Ge2Te5Y2 (space group P-3m1, trigonal)
functional: LDA
volume: 28.8 Å³ per atom

AuSi4 (space group Ccce), at 5 GPa
functional: GGA-PBEsol
volume: 15.3 Å³ per atom

Pb3HfZr2O9 (space group Cmmm)
functional: MACE-MPA-0 (machine-learned potential)
volume: 14.8 Å³ per atom

SSe2TeZn4 (space group Pm, monoclinic), (010) in-plane biaxial strain of +0.75%
functional: PET-MAD-S 1.6 (machine-learned potential)
volume: 23.6 Å³ per atom

Al2Ga2InN5 (space group R3m, rhombohedral), uniaxially strained by +3% along [1-100]
functional: GGA-PBEsol
volume: 12.0 Å³ per atom

AsBGaN (space group P3m1, trigonal)
functional: MACE-MPA-0 (machine-learned potential)
volume: 13.2 Å³ per atom

Pd3P2S8 (palladium thiophosphate) (space group P-3m1, trigonal), uniaxially strained by -3% along [1-100]
functional: PET-MAD-S 1.6+D3(BJ) (machine-learned potential)
volume: 22.4 Å³ per atom
measured: unstrained Pd3P2S8 (P-3m1): volume = 22.54 Å³/atom (diffraction)

ordered Al0.25Ga0.75P (space group P-43m, cubic)
functional: GFN1-xTB (tight binding)
volume: 22.2 Å³ per atom